Calculated properties

Compound; Space group; Method; Volume [Å^3/atom]; observed
fluorite-type PtSn₂; Fm3̄m, #225; r²SCAN; 22.7; volume 22.25 Å³/atom (diffraction)
MgTi₃N₄; R3̄m, #166; r²SCAN; 9.7; -
LiAgBr₂; R3̄m, #166; r²SCAN; 22.7; -
Ti₂CN; R3̄m, #166; r²SCAN; 9.8; -